crystal & space group & method & modulus of rigidity [GPa] & Young modulus [GPa] & observed \\
\hline
Ta2Mo3 & I4/mmm & DFT-r2SCAN & 100 & 264 & - \\
ScRu$_2$Al & Fm-3m, no. 225 & DFT-r2SCAN & 75 & 197 & - \\
TaNiGa & F-43m, no. 216 & DFT-r2SCAN & 102 & 257 & - \\
Cu$_2$BeGeS$_4$ & I-4, no. 82 & DFT-r2SCAN & 45 & 117 & - \\
scandium dioxide & Immm, no. 71 & DFT-r2SCAN & 39.4 & 108 & - \\
Ca$_2$Ru$_2$O$_7$ & P2$_1$, no. 4 & DFT-r2SCAN & 70 & 180 & - \\
Zn$_2$W$_3$O$_8$ & R3m, no. 160 & r2SCAN+U & 63.6 & 168 & - \\
iron tetraboride & P4$_2$/nmc, no. 137 & DFT-r2SCAN & 224 & 543 & - \\
Cu$_4$Cd$_2$Zn & R-3, no. 148 & DFT-r2SCAN & 33 & 90 & - \\
AgMn$_2$InSe$_4$ & I-4, no. 82 & r2SCAN+rVV10 & 13 & 37 & - \\
CuTeSeI & P21/c & r2SCAN+rVV10 & 12 & 29 & - \\
HgCd$_2$ & I4/mmm, no. 139 & r2SCAN+rVV10 & 13 & 37 & - \\
Ag$_3$CuI$_4$ & P-43m, no. 215 & r2SCAN+rVV10 & 5 & 16 & - \\
LiSm$_3$SnSe$_3$S$_4$ & P6$_3$, no. 173 & DFT-r2SCAN & 29 & 74 & - \\
MnAg3 & Imma & DFT-r2SCAN & 37 & 98 & - \\
Ti$_2$ZnO & P6$_3$/mmc, no. 194 & r2SCAN+rVV10 & 92 & 231 & - \\
ordered Sn$_{0.75}$Ge$_{0.25}$O$_2$ & Cmmm, no. 65 & DFT-r2SCAN & 107 & 277 & - \\
BaHg$_2$Zn$_2$S$_5$ & P222$_1$, no. 17 & r2SCAN+rVV10 & 24 & 63 & - \\
luzonite-type InGa3P4 & P-43m & DFT-r2SCAN & 50 & 124 & - \\
In$_7$As$_5$S$_3$ & R3m, no. 160 & r2SCAN+rVV10 & 24 & 61 & - \\
TlYTe$_4$ & P4/nmm, no. 129 & r2SCAN+rVV10 & 19 & 48 & - \\
W3Be4C5 & P-6m2 & DFT-r2SCAN & 267 & 623 & - \\
L10 CuAu & - & r2SCAN+rVV10 & 29 & 83 & CuAu (fcc, Fm-3m): Young's modulus = 102.97 GPa (polycrystal) \\
r-boron nitride & - & r2SCAN+D4 & 101 & 244 & BN (cubic (c-BN), F-43m): shear modulus = 405 GPa; BN (h-BN, P63/mmc): Young's modulus = 84 GPa (ceramic, 298 K) \\
ordered Ba$_{0.5}$Ca$_{0.5}$ZnO$_2$ & Cm, no. 8 & DFT-r2SCAN & 44.6 & 117 & - \\
thortveitite (Sc2Si2O7) & C2/m & r2SCAN+rVV10 & 78 & 205 & Young's modulus = 229 GPa (beta (type C), ceramic, 300 K, nanoindentation) \\
NaLaSn2(P2S6)2 & P1 & DFT-r2SCAN & 15 & 37 & - \\
GaAsHI & P3m1, no. 156 & r2SCAN+rVV10 & 15 & 39 & - \\
scandium nickel borocarbide & P4/mmm, no. 123 & DFT-r2SCAN & 104 & 269 & - \\
NbMo2Ga & P42/mmc & DFT-r2SCAN & 107 & 275 & - \\
BaC$_7$ & Cmmm, no. 65 & DFT-r2SCAN & 81 & 203 & - \\
Mg$_3$Zr$_9$C$_2$N$_{10}$ & Cmmm, no. 65 & DFT-r2SCAN & 178 & 427 & - \\